Simulation summary

compound; symmetry; system; measured; theory; remark; result
MgYPd₂; P4/mmm; neutral yttrium vacancy defect, 32-atom cell, from the pure elements; -; hybrid DFT (HSE06); doubtful: it includes the strain energy of another functional's geometry; E_form 2.27 eV
TaW₃S₃Se₅; Cm; neutral antisite tantalum on the tungsten sublattice (next to 1 S and 5 Se), 24-atom cell, from the pure elements; -; PET-OMat-S (machine-learned potential); doubtful: it includes the strain energy of another functional's geometry; E_form -0.77 eV
TiPtNiZn; I4̄m2; (100) surface, 7.6 Å film; -; DFT (PBEsol); -; specific surface energy 2.23 J m-2
HfPt₂O₆; P3̄1m; (101̄1) surface, 12.5 Å film; -; hybrid DFT (HSE06); -; calculated energy band gap 1.74 eV
cubic MgO₂; -; indium substitutional on magnesium, 25% In; MgO2 (Pa-3): optical gap 4.41 eV (nanostructure, UV-Vis absorption); ωB97X; -; "calculated largest gap near EF 8.754 eV; calculated HOMO-LUMO energy gap ΔEHL 8.754 eV; total spin moment per cell 1 Bohr magnetons; largest atomic spin magnetic moment 0.447 Bohr magnetons"
Rh₂ZnGe; P4/mmm; (110) surface, 8.5 Å film; -; r2SCAN+D3(BJ)-ATM; -; specific surface energy 1.45 J m-2
Tl₂CO₃; C2/m; (001) surface, 12.8 Å film; -; hybrid DFT (HSE06); -; calculated smallest direct gap 4.326 eV
Li₃Ba₂NbN₄; C2/c; -; -; hybrid DFT (HSE06); -; calculated smallest direct gap 3.563 eV
Ti₂SnN; R3m; -; -; hybrid DFT (HSE06); doubtful: it includes the strain energy of another functional's geometry; formation enthalpy -1.10 eV per atom
WRuIr₂O₈; Cmm2; neutral oxygen vacancy defect (site 2 of 4), 24-atom cell, from the pure elements; -; DFT-LDA; -; E_form 4.31 eV
CdS; R3m; (112̄0) surface, 6.2 Å film; -; DFT (PBEsol); -; specific surface energy 0.43 J m-2
Pd₅Au₂Ag; Pbam; neutral palladium vacancy defect (site 3 of 3), 32-atom cell, from the pure elements; -; OFR2; doubtful: it includes the strain energy of another functional's geometry; E_form 1.24 eV